- wurtzite zinc oxide: PBEsol elastic stiffness constant C44 36.10 GPa, Poisson's ratio (Voigt–Reuss–Hill average) 0.372, longitudinal sound velocity v_l (polycrystalline) 5.886 km/s, speed of sound (shear waves, polycrystal) 2.654 km/s, Debye temperature Θ_D from the average sound velocity 391.6 K [experimental value: C44 42.5 GPa (at room temperature, on a single crystal), Poisson's ratio 0.358 (hexagonal, 293 K, polycrystal average from single-crystal data), longitudinal speed of sound 6400 m/s (hexagonal, point group 6mm, single crystal, extensional mode), transverse speed of sound 2.84 km/s (Voigt-Reuss-Hill average of measured elastic constants), Debye temperature 416 K (wurtzite, calorimetric, low-temperature limit)]
- Lu2SbAs (space group R-3m): PET-MAD-S 1.6 (machine-learned potential) elastic stiffness constant C44 67.15 GPa, ω_max(Γ) of the simulation cell 175.7 1/cm, Poisson's ratio (Voigt–Reuss–Hill average) 0.208, longitudinal sound velocity v_l (polycrystalline) 4.015 km/s, speed of sound (shear waves, polycrystal) 2.439 km/s, Debye temperature Θ_D from the average sound velocity 274.6 K
- Nb5RuSiGe (space group P-4m2), 2 + 2 superlattice: MACE-MPA-0 (machine-learned potential) elastic stiffness constant C44 60.96 GPa, Poisson's ratio (Voigt–Reuss–Hill average) 0.329, longitudinal sound velocity v_l (polycrystalline) 6.042 km/s, speed of sound (shear waves, polycrystal) 3.053 km/s, Debye temperature Θ_D from the average sound velocity 401.7 K
- MoPt2 (space group I4/mmm): SevenNet-l3i5 (machine-learned potential) (remark: doubtful: it relaxed to a cell whose proportions differ from the given one's by over 8%) elastic stiffness constant C44 99.96 GPa, Poisson's ratio (Voigt–Reuss–Hill average) 0.397, longitudinal sound velocity v_l (polycrystalline) 4.268 km/s, speed of sound (shear waves, polycrystal) 1.765 km/s, Debye temperature Θ_D from the average sound velocity 237.8 K
- tetragonal silicon disulfide (space group I4̄2d): PBEsol elastic stiffness constant C44 32.55 GPa, Poisson's ratio (Voigt–Reuss–Hill average) 0.212, longitudinal sound velocity v_l (polycrystalline) 4.744 km/s, speed of sound (shear waves, polycrystal) 2.867 km/s, Debye temperature Θ_D from the average sound velocity 338.5 K
- Ag1 Cd1 La1 P2 (space group P3m1): PET-OMat-S (machine-learned potential) elastic stiffness constant C44 24.93 GPa, Poisson's ratio (Voigt–Reuss–Hill average) 0.290, longitudinal sound velocity v_l (polycrystalline) 4.369 km/s, speed of sound (shear waves, polycrystal) 2.375 km/s, Debye temperature Θ_D from the average sound velocity 278.5 K
- Ni1 Pt1 Sc3 Ti1 (space group P4/mmm), 1/1 SL: MACE-MPA-0 (machine-learned potential) elastic stiffness constant C44 48.31 GPa, Poisson's ratio (Voigt–Reuss–Hill average) 0.336, longitudinal sound velocity v_l (polycrystalline) 4.667 km/s, speed of sound (shear waves, polycrystal) 2.320 km/s, Debye temperature Θ_D from the average sound velocity 295.6 K
- Ir2SnPb (space group P-6m2): PET-OMat-S (machine-learned potential) elastic stiffness constant C44 79.39 GPa, Poisson's ratio (Voigt–Reuss–Hill average) 0.347, longitudinal sound velocity v_l (polycrystalline) 3.685 km/s, speed of sound (shear waves, polycrystal) 1.784 km/s, Debye temperature Θ_D from the average sound velocity 217.0 K
- SrCaMg4In2O2 (space group P4/mmm), 1 + 1 superlattice: MACE-MPA-0 (machine-learned potential) elastic stiffness constant C44 41.39 GPa, Poisson's ratio (Voigt–Reuss–Hill average) 0.287
- Mn2CoRhZn4 (space group P4/mmm), 1 + 1 superlattice: MACE-MPA-0 (machine-learned potential) elastic stiffness constant C44 90.02 GPa, Poisson's ratio (Voigt–Reuss–Hill average) 0.326
- Hg3ZnSe2Te2 (space group P3m1): PBEsol elastic stiffness constant C44 13.11 GPa, ω_max(Γ) of the simulation cell 209.3 1/cm, Poisson's ratio (Voigt–Reuss–Hill average) 0.356, longitudinal sound velocity v_l (polycrystalline) 3.021 km/s, speed of sound (shear waves, polycrystal) 1.428 km/s, Debye temperature Θ_D from the average sound velocity 153.8 K
- Ag2 Al3 Cu1 Mo1 W1 (space group P4mm), 1/1 SL: EAM (force field) elastic stiffness constant C44 47.97 GPa, ω_max(Γ) of the simulation cell 278.2 1/cm, Poisson's ratio (Voigt–Reuss–Hill average) 0.345, longitudinal sound velocity v_l (polycrystalline) 4.150 km/s, speed of sound (shear waves, polycrystal) 2.020 km/s, Debye temperature Θ_D from the average sound velocity 266.1 K